{"formula": "NiN₂O₆(012̄) slab", "sg": "P1̄, triclinic", "xc": "DFT-PBEsol", "surface formation energy [J m⁻²]": 0.09}
{"formula": "La3SnC", "sg": "Pm-3m", "xc": "r²SCAN+rVV10", "incompressibility [GPa]": 67}
{"formula": "KSr2Ni5Ge5", "sg": "Amm2", "xc": "r²SCAN+rVV10", "incompressibility [GPa]": 44}
{"formula": "Ga₄Co₁₄Fe₁₂Rb", "sg": "P4/mmm, tetragonal", "xc": "DFT (r2SCAN)", "remark": "the magnetic order is undecided", "largest local moment [Bohr magnetons]": 3.10, "net magnetization [T]": 1.69, "abs(P(EF)) [%]": 2, "magnetic energy difference ΔE = E_other − EFM (lowest-energy other order) [meV per magnetic atom]": 0.0}
{"formula": "CoFeSi₄", "sg": "P4/mmm, tetragonal", "xc": "DFT (r2SCAN)", "V/N [Å^3/atom]": 12.7}
{"formula": "VHgAgO₄", "sg": "Pnma, orthorhombic", "xc": "DFT (r2SCAN)", "V/N [Å^3/atom]": 14.3, "measured": "VHgAgO4 (C2): volume 14.04 Å³/atom (293 K, diffraction)"}
{"formula": "ordered MgIn₀.₂Al₁.₈Te₄(121) slab", "sg": "I4̄, tetragonal", "xc": "r²SCAN+rVV10", "remark": "may be polar", "surface formation energy [J m⁻²]": 0.60}
{"formula": "Ba4Ti4Ge5O22", "sg": "C2/m", "xc": "hybrid DFT (HSE06)", "formation energy per atom [eV atom⁻¹]": -2.59}
{"formula": "ZnCu₂SiTe₄", "sg": "Pmn2₁, orthorhombic", "xc": "hybrid DFT (HSE06)", "computed E_gap [eV]": 1.26, "measured": "ZnCu2SiTe4 (stannite, I-42m): band gap 1.47 eV (300 K, direct)"}
{"formula": "MoHgO₄", "sg": "I4₁/a, tetragonal", "xc": "r²SCAN+U", "ρ [g/cm3]": 7.68, "E_hull (compound itself excluded from the hull) [meV/atom]": 37}
{"formula": "Ta₂O₃", "sg": "P4/mmm, tetragonal", "xc": "DFT (r2SCAN)", "incompressibility [GPa]": 221}
{"formula": "Cs4AsO3", "sg": "R-3m", "xc": "r²SCAN+rVV10", "ρ [g/cm3]": 3.63, "E_hull (compound itself excluded from the hull) [meV/atom]": 57, "cohesive energy per atom [eV atom⁻¹]": 3.32, "total density of states (TDOS) at EF [per eV per atom]": 0.34}
{"formula": "weberite Ca₂Sb₂O₇", "case": "H interstitial defect", "xc": "r²SCAN, against HSE06's band edges", "donor ionization energy [eV]": 0.06, "deepest defect level measured from the nearest band edge [eV]": 0.06, "formation energy of interstitial H⁺ with the Fermi level at the valence band maximum (H₂ gas reference) [eV]": -2.01}
{"formula": "BiAs", "sg": "R3c, rhombohedral", "xc": "r²SCAN+rVV10", "magnetization M [μB/atom]": 0.00}
{"formula": "Co₂CaSi₂", "sg": "P4/nmm, tetragonal", "xc": "DFT (r2SCAN)", "modulus of elasticity in shear [GPa]": 61, "Young's modulus (Y) [GPa]": 158}
{"formula": "Sc₂DyK₃O₆(0001) slab", "sg": "P6₃/mcm, hexagonal", "xc": "HSE06, as a correction to r²SCAN", "remark": "4f levels left out", "HSE06 ionization potential of the most stable surface [eV]": 1.56, "HSE06 electron affinity [eV]": -3.95}